SnSiO₄ [F-43m] by LDA+U (remark: doubtful) → direction-averaged hole mass mh (harmonic mean) 2.177 m_e
face-centered cubic Ag by LAK → atomic volume 19 Å^3/atom [experimental value: volume = 17.05 Å³/atom (293 K, diffraction)]
Co3NiCu3In [P-6m2] by PET-OMat-S (machine-learned potential) → formation energy 0.2 eV per atom
PbMgFeH6 [F-43m], at 16 GPa by HSEsol → calculated direct gap Eg,dir 1.926 eV
half-Heusler ErNiSb by DFT (PBEsol) → D_calc 9.427 g/cm3, mean nearest-neighbor separation 2.710 Å, lattice constant a 6.257 Å, average distance from the Er site to its 4 nearest neighbors 2.710 Å [experimental value: a = 6.267 Å (polycrystal, powder X-ray diffraction)]
MgNb3 [Pm-3n], +2% biaxial strain in the (001) plane by DFT (LDA) → atomic volume 18 Å^3/atom
Mg6GaSb [P-6m2] by DFT (PBE) → formation energy -0.1 eV per atom
KGdCr2O6 [P4/mmm], -1.5% biaxial strain in the (001) plane by DFT (PBE) → DOS within ~0.2 eV of EF 0.538 states/eV per atom, degree of spin polarisation around EF 99.97 %, largest atomic spin magnetic moment 6.792 μ_B, strain energy 5.209 meV/atom, ⟨σ∥⟩ (tension positive) -4.120 GPa
Ga4PN3 [P-43m] by GFN1-xTB (tight binding) → G_VRH 45.02 GPa, VRH Young's modulus 114.8 GPa, elastic tensor component C11 127.7 GPa, elastic tensor component C12 63.59 GPa, elastic tensor component C44 56.50 GPa
RuRhCo2 [Cmmm] by RPBE → DOS within ~0.2 eV of EF 1.324 states/eV per atom, Fermi-surface average of vF 3.615 10⁵ m/s, degree of spin polarisation around EF -3.17 %, largest atomic spin magnetic moment 0.957 μ_B
Hf₂ZrGeO₈ [Amm2] by HSE06@PBE → calculated direct gap Eg,dir 4.051 eV
rock-salt NaBr [Fm-3m], -1.2% biaxial strain in the (001) plane by HSE06@PBE → calculated bandgap 5.2 eV [experimental value: unstrained NaBr (NaCl structure, Fm-3m): band gap = 7.5 eV (approximate value)]
CaZn₂P₂ [P-3m1] by HSE06@PBE → calculated direct gap Eg,dir 1.923 eV
RhCuAl₄ [Cmmm] by DFT (PBE) → lowest zone-center optical phonon frequency (negative if imaginary) -108.5 cm^-1
W3S4Se2, sheet by MS2 → calculated direct gap Eg,dir 1.913 eV
Ti₂MoN₃ [P-3m1] by WC → atomic volume 10 Å^3/atom
OsFeSb₃As [Pm] by DFT (PBEsol) → shortest As–neighbor distance in the first coordination shell 2.377 Å, longest As–X distance (X = first-shell neighbor) 2.783 Å
GeBi2Te4 [I-4m2] by DFT (r2SCAN) (remark: doubtful: it includes the strain energy of another functional's geometry) → formation energy -0.1 eV per atom [experimental value: GeBi2Te4 (R-3m): formation enthalpy = -114 kJ/mol]
HgZn₃Se₂Te₂ [P3m1], -1.5% biaxial strain in the (0001) plane by PBEsol+D3(BJ) → atomic volume 26 Å^3/atom
NbPtTe₄ [P2/m] by PBE+D3(BJ) (remark: without LO-TO splitting) → highest optical phonon frequency at Γ 213 cm^-1
In₂GaP₃ [I-4m2], -2% biaxial strain in the (001) plane by DFT (PBEsol) → atomic volume 23 Å^3/atom
Pb₂HfTiO₆ [P4mm] by DFT (PBEsol) → direction-averaged hole mass mh (harmonic mean) 0.520 m_e, ΔE (vs. Pmm2 phase) -7.35 meV/atom
Ge3Si3N8 [Cc], +3% biaxial strain in the (010) plane by DFT (PBE) → effective mass of electrons 0.34 m_e
ScTaO₄ [Cmmm] by GW (G0W0@PBE) → calculated direct gap Eg,dir 4.053 eV
NaTa₃O₈ [Pmmn] by SevenNet-l3i5 (machine-learned potential) → atomic volume 15 Å^3/atom [experimental value: NaTa3O8 (Ibam): volume = 11.05 Å³/atom (diffraction)]
Cs2SiF6 [Fm-3m], at 5 GPa by DFT (PBEsol) → lowest zone-center optical phonon frequency (negative if imaginary) 88.18 cm^-1
SiGe₇ [Pmm2] by PET-MAD-S 1.6 (machine-learned potential) → formation energy 0.0 eV per atom
Sc₃AlN₄ [C2/m], -2.4% biaxial strain in the (001) plane by PET-OMat-S (machine-learned potential) → strain energy 18.21 meV/atom, ⟨σ∥⟩ (tension positive) -11.72 GPa
NaCl-type SrSe by HSE06@PBE → calculated bandgap 3.1 eV [experimental value: band gap = 3.81 eV (NaCl structure, 2 K, indirect, X-Gamma)]
TaNbN₂ [Pmm2] by DFT (PBE) (remark: doubtful: it includes the strain energy of another functional's geometry) → formation energy -1.1 eV per atom
MgZnSe₂ [P3m1], P3m1 order with 25% unlike pairs by DFT (LDA) → relative energy vs. the P3m1 ordering with 38% heteroatomic pairs -2.018 meV/atom
Mn₄PtHg [Pmc2₁] by DFT (PBE) → lattice constant a 3.980 Å, unit cell dimension b 8.283 Å, lattice parameter c 5.549 Å